DFT results

PBEsol gives cassiterite (tin dioxide) (+3% (001) biaxial strain) a cell volume per atom of 13 Å^3/atom. In experiments on unstrained SnO2 (P42/mnm), the volume is 11.92 Å³/atom (diffraction).
PBEsol gives GeSi3 (space group R3m) (-2.4% uniaxial strain along [0001]) a cell volume per atom of 20 Å^3/atom.
r2SCAN predicts that beta-yttrium disilicate (+1% strain applied along the [001] axis) has a strain energy of 0.421 meV/atom and a σ (uniaxial, tension positive) of 1.234 GPa.
PBE gives Ag2CdPb (space group Fm-3m) (remark: without LO-TO splitting) a highest optical phonon frequency at Γ of 87 1/cm.
PBE gives the platinum palladium silicide PtPdSi (space group P3m1) a unit-cell edge length a of 3.977 Å, a lattice parameter c of 6.816 Å, a ρ of 11.73 g/cm³, an average nearest-neighbor distance ⟨d_NN⟩ of 2.447 Å, a shortest Pt–neighbor distance in the first coordination shell of 2.422 Å and a longest Pt–X distance (X = first-shell neighbor) of 2.495 Å.
r2SCAN gives CuAu-ordered GaAlN2 (space group P-4m2) (-2% uniaxial strain along [001]) a cell volume per atom of 11 Å^3/atom.
B3LYP gives BaHfS3 (space group P4mm) a calculated energy gap of 1.9 eV.
PBE gives the scandium gallium nitride ScGaN2 (space group P3m1) (remark: doubtful: it includes the strain energy of another functional's geometry) an E_f of -0.9 eV/atom.
PBEsol gives La3NbO7 (space group Cmcm) (-3.6% biaxial strain in the (001) plane) a cell volume per atom of 14 Å^3/atom. In experiments on unstrained La3NbO7 (Cmcm), the volume is 15.01 Å³/atom (diffraction).
PBEsol predicts that CaZn2P2 (space group P-3m1) (+2% biaxial strain in the (0001) plane) (remark: doubtful) has a ⟨ε_∞⟩ of 11.49 and a static refractive index n(0) averaged over directions of 3.390.
r2SCAN gives CHfN2Ti2 (space group I4/mmm) (uniaxial strain ∥ [001]: -4.5%, transverse dimensions constant) an average nearest-neighbor distance ⟨d_NN⟩ of 2.027 Å, a shortest Ti–neighbor distance in the first coordination shell of 1.985 Å and a longest Ti–X distance (X = first-shell neighbor) of 2.209 Å.
LAK predicts that the gallium aluminum phosphide GaAl4P5 (space group Imm2) (uniaxial strain ∥ [010]: +1%, transverse dimensions constant) has a hole eff. mass (directional harmonic avg.) of 0.361 m0.
PBE gives CuPt-ordered InAlP2 (space group R3m) (+1.5% uniaxial strain along [11-20]) a strain energy of 1.613 meV/atom and a σ (uniaxial, tension positive) of 1.464 GPa.
PBE gives ZrPtSi (space group F-43m) a calculated energy gap of 1.5 eV.
MACE-MPA-0 (machine-learned potential) gives Ge2SiSn (space group P-4m2) an E_f of 0.1 eV/atom.
SCAN predicts that ZrSiO4 (space group Pmn21) has a hole eff. mass (directional harmonic avg.) of 1.838 m0.